Computed values

Calculations on the neutral point defect V_Al (site 1 of 2) in hexagonal LaYAl6 (space group #187) (48 atoms/cell) with r2SCAN yield a density of states within about 0.4 eV of the Fermi level of 0.355 states/eV per atom. Calculations on the (010) surface of TaNb (space group Cmmm) (9.3 Å film) with PBEsol yield a mean distance to the nearest neighbour of 2.754 Å, a distance between the film's outermost nuclei of 6.784 Å and a shortest distance between two atoms of 2.749 Å. Calculations on cubic VNiSi (110) (space group #216) (9.6 Å thick) with PBE yield a largest spin moment on one atom of 0.212 μB. Calculations on the point defect Sr_Y in tetragonal YCoGa5 (space group #123) (1 out of 4) with PBEsol (remark: doubtful: it includes the strain energy of another functional's geometry) yield a substitution energy of 1.44 eV. Calculations on rhombohedral Sc2InGaO6 (space group #146) with LDA yield a hole mass (harmonic mean over directions) of 1.962 m_e. Experiment gives SiC (F-43m) a bulk modulus of 227 GPa (3C, Raman). With PBEsol, we obtain for 3C-silicon carbide a bulk modulus of 218 GPa. Calculations on the neutral point defect V_S (site 2 of 3) in trigonal HfZrS3Se (space group #156) (24 atoms/cell) with PBE (remark: doubtful) yield a net spin moment of the cell of 0.000 μB. With PBE, we obtain for the (11-20) surface of YLuAsBi (space group R3m) (8.4 Å film) a work function of 3.93 eV. With LDA, we obtain for monoclinic CoPdSi2 (001) (space group #4) (4.6 Å thick) a work function of 4.92 eV. With r2SCAN, we obtain for trigonal Ga2CO (space group #156) (remark: doubtful: it includes the strain energy of another functional's geometry) an energy of formation of -0.57 eV/atom. When Co0.75Mn0.25B (alloy, Pnma) is measured, the saturation moment per atom is 0.2646 μB (VSM). Calculations on monoclinic MnCo3B4 (space group #6) with PBEsol yield a net moment of 0.22 μB/atom. With AM05, we obtain for the (010) face of orthorhombic aluminum tantalate (AlTaO4) (space group #60) (16.9 Å thick) an ionization energy of 6.89 eV. Calculations on monoclinic cadmium pyrovanadate (Cd2V2O7) (space group #12) with PBE yield a calculated band gap of 2.45 eV. With PBEsol, we obtain for the point defect Ge_P (site 3 of 6) in monoclinic TaNbP2 (space group #8) (1 out of 18) a density of states within about 0.4 eV of the Fermi level of 0.291 states/eV per atom. Calculations on TlBiSeTe (space group R3m) with PBEsol yield a lattice constant a of 4.369 Å, a lattice constant c of 22.68 Å, a density of 8.240 g/cm³, a mean distance to the nearest neighbour of 3.057 Å and a shortest distance between two atoms of 2.995 Å. Calculations on Ge2NBr (space group Pmn21) with rev-vdW-DF2 yield a lattice constant a of 3.465 Å, a lattice constant b of 10.62 Å, a lattice constant c of 4.199 Å, a density of 5.140 g/cm³, a mean distance to the nearest neighbour of 2.177 Å and a mean spacing of the layers of 10.62 Å. With WC, we obtain for rhombohedral Si5GeN8 (space group #166) (remark: doubtful: it includes the strain energy of another functional's geometry) an energy of mixing from Ge3N4 and Si3N4 in the Fd-3m structure of 37.15 meV/atom. Calculations on a (100)-cut slab of IrCoGeSi (with a thickness of about 14 Å, orientation given in the ordered crystal's own axes) with PBE yield a work function of 4.58 eV. Calculations on the point defect Pb_Ga (site 1 of 5) in trigonal Ga5InN6 (space group #156) (1 out of 15) with PW91 (remark: doubtful: the moment doesn't fit the electron count, so bands are partly filled on this k-mesh) yield a net spin moment of the cell of 0.875 μB and a largest spin moment on one atom of 0.133 μB. Calculations on tetragonal Li2AgSn2 (001) (space group #141) (5.0 Å thick) with PBEsol yield a surface energy of 0.96 J/m2. Calculations on tetragonal CrTiHfN3 (110) (space group #107) (4.3 Å thick) with PBEsol yield a mean distance to the nearest neighbour of 2.029 Å, a distance between the film's outermost nuclei of 2.353 Å and a shortest distance between two atoms of 1.986 Å. With r2SCAN, we obtain for the neutral point defect B_i in hexagonal ZrNb3B8 (space group #191) (24 atoms/cell) a largest shift of a host atom of 0.274 Å. Calculations on rhombohedral In2NSb (11-20) (space group #160) (3.9 Å thick) with PBE yield an electron affinity of 3.94 eV. With PET-OMat-S+D3(BJ) (machine-learned potential), we obtain for monoclinic SnPtS4 (space group #10) a shear modulus (Hill average) of 31.26 GPa, a Young's modulus (Hill average) of 77.01 GPa and a Poisson's ratio (Hill average) of 0.232. Calculations on the point defect Co_Ni (10-fold site) in orthorhombic PtNi3Ge2Si2 (space group #38) (1 out of 12) with PBE yield a density of states within about 0.4 eV of the Fermi level of 0.264 states/eV per atom. Calculations on a freestanding sheet of trigonal Ge2Sc2Se5 (space group #164) (1-layer slab) with LDA yield a cleavage energy of 0.18 J/m2. With BLYP, we obtain for the (100) surface of ScSnSe2I (space group I-4m2) (6.8 Å film) a calculated smallest direct gap of 0.614 eV. With r²SCAN+D3(BJ), we obtain for the neutral point defect Se_Sn (next to 4 S and 2 Se) in trigonal Sn2SeS3 (space group #164) (36-atom cell, μ_i = μ_i(pure element)) a defect formation energy of 2.38 eV. With PBEsol, we obtain for monoclinic CoPtNi2Si4 (001) (space group #11) (7.7 Å thick) a mean distance to the nearest neighbour of 2.306 Å, a distance between the film's outermost nuclei of 6.647 Å and a shortest distance between two atoms of 2.260 Å. Experiment gives bulk Ta2O5 (phase not stated) a band gap of 4.0 eV (approximate). With revTPSS, we obtain for the (010) face of orthorhombic tantala (Ta2O5) (space group #59) (6.6 Å thick) a calculated band gap of 1.96 eV. Calculations on orthorhombic CsTlP2S6 (100) (space group #44) (14.2 Å thick) with PBE yield an ionization energy of 5.48 eV. With LAK, we obtain for the neutral point defect V_Zr in scheelite-type zirconium silicate (24 atoms/cell) a net spin moment of the cell of 4 μB and a largest spin moment on one atom of 0.886 μB.